Calculated properties

Q: What does r²SCAN-L give for MgScCu3Ag [#160]?
A: The energy of formation is -0.15 eV per atom.

Q: What does r2SCAN give for ordered Sr0.8Ba0.2S [#139]?
A: The volume is 28.8 Å³ per atom.

Q: What does optB88-vdW give for Zr2C (dizirconium carbide) [#227] (on the lattice of Ti2C)?
A: The density of states within about 0.4 eV of the Fermi level is 0.612 states/eV per atom.

Task: estimate the HSE06 result for SrLi2SiTe4 [#121] (+0.8% biaxial strain in the (001) plane).
Answer: strain normal to the (001) plane -0.928 %

Q: What does r²SCAN+SOC give for Cd2Si2PAs3 [C2]?
A: The hole mass (harmonic mean over directions) is 0.189 m_e.

Task: estimate the HSE06 result for Zn2HfO4 [#12] (+0.5% biaxial strain in the (010) plane).
Answer: lattice constant a 11.24 Å, lattice constant b 3.247 Å, lattice constant c 5.210 Å, density 6.815 g/cm³, mean distance to the nearest neighbour 1.955 Å and shortest distance from Zn to its first shell of neighbours 1.904 Å

Q: What does PBEsol+D3(BJ) give for AlGaSnI6 [#146]?
A: The elastic constant C33 is 31.61 GPa, the elastic constant C44 is 8.80 GPa, the highest zone-centre vibration of the computed cell is 384.9 cm⁻¹ and the Poisson's ratio (Hill average) is 0.311.

Task: estimate the r²SCAN+D3(BJ) result for SiO2 (silicon dioxide) [#20] (+4.5% uniaxial strain along [001], other dimensions held) (remark: doubtful: the cell's symmetry or starting geometry may have kept it from a lower structure).
Answer: energy relative to the unstrained cell 7.145 meV/atom and uniaxial stress, positive in tension 1.286 GPa

Task: estimate the r²SCAN+D3(BJ) result for CSe [#62] (at 1.5 GPa).
Answer: calculated band gap 1.99 eV

Q: What does LDA give for MgMn2O3 [#71] (on the lattice of MgCu2O3)?
A: The calculated band gap is 0.00 eV.

Task: estimate the HSE06 result for Ni3Sn [P63/mmc] (-2.4% uniaxial strain along [1-100]) (remark: without LO-TO splitting).
Answer: top optical phonon 274 cm⁻¹

Q: What does mBEEF give for TaVNbRu [#99]?
A: The volume is 15.4 Å³ per atom.

Q: What does GFN1-xTB (tight binding) give for SnBi2Se2Te2 [#160] (-1.6% biaxial strain in the (0001) plane)?
A: The lowest optical phonon at the zone centre (negative if imaginary) is 31.88 cm⁻¹.

Q: What does HSE06 give for Y2PdSn [Amm2] (on the lattice of Y2PdGe)?
A: The density of states within about 0.2 eV of the Fermi level is 0.401 states/eV per atom and the mean Fermi velocity is 4.219 10⁵ m/s.

Task: estimate the r2SCAN result for Lu2O3 [P-3m1] (at 8 GPa) (remark: without LO-TO splitting).
Answer: top optical phonon 566 cm⁻¹
In the lab, Lu2O3 (Ia-3) at ambient pressure shows a highest zone-centre phonon of 612 cm⁻¹ (Raman).

Task: estimate the DD-RSH-CAM result for CdMg6S7 [R3m].
Answer: calculated smallest direct gap 4.338 eV

Task: estimate the PBEsol result for K2BaCd2O4 [#12].
Answer: calculated smallest direct gap 1.517 eV

Task: estimate the PBEsol result for Sc4InYN6 [#12].
Answer: static permittivity 52.2

Q: What does rVV10 give for PtVTe3S [P3m1]?
A: The density is 7.297 g/cm³, the mean distance to the nearest neighbour is 2.646 Å, the lattice constant a is 3.915 Å, the lattice constant c is 11.33 Å and the mean distance from the V site to its 6 nearest neighbours is 2.650 Å.

Q: What does r2SCAN give for MgCd2S3 [#164]?
A: The volume is 19.4 Å³ per atom.

Q: What does PET-OMAD-S (machine-learned potential) give for BeZn2STe2 [P63mc] (+3% biaxial strain in the (11-20) plane)?
A: The lowest optical phonon at the zone centre (negative if imaginary) is 29.76 cm⁻¹.

Task: estimate the LDA result for TaReSi [#189].
Answer: volume 14.5 Å³ per atom

Q: What does r2SCAN give for Al2PAsO8 [#65] (remark: without LO-TO splitting)?
A: The top optical phonon is 894 cm⁻¹.

Q: What does HSE06 give for KAgO2 [#47]?
A: The lowest optical phonon at the zone centre (negative if imaginary) is 80.91 cm⁻¹.

Q: What does r2SCAN give for PNO [#81]?
A: The calculated smallest direct gap is 5.097 eV.

Q: What does WC give for MgS [P42/mnm]?
A: The calculated band gap is 3.17 eV.

Task: estimate the GW (G₀W₀@r²SCAN) result for gamma-GaSe [R3m].
Answer: calculated smallest direct gap 2.289 eV
When GaSe (R3m) is measured, the band gap is 2.0 eV.

Task: estimate the PBEsol result for Mg2CdO3 [P-3m1] (remark: doubtful).
Answer: lattice thermal conductivity along the c axis at 300 K 7.185 W/(m K)

Q: What does PBEsol+DMFT give for TaNbCo4Al6 [I4/mmm]?
A: The largest lasting moment of a d shell in the paramagnet is 0.208 μB, the largest instantaneous moment of a d shell is 1.698 μB and the mass enhancement of the quasiparticles is 1.367.

Task: estimate the PET-OMAD-S (machine-learned potential) result for W2Se5O [#139] (remark: doubtful: the cell and its end members may not have kept one structure).
Answer: energy of mixing from WO3 and WSe3 in the Pm-3m structure 14.85 meV/atom

Q: What does HSE06 give for TiTa2W [#71]?
A: The volume is 17.2 Å³ per atom.

Q: What does RPA@PBEsol give for CoNi7 [#225] (remark: doubtful: it includes the strain energy of another functional's geometry)?
A: The energy of formation is 0.02 eV per atom.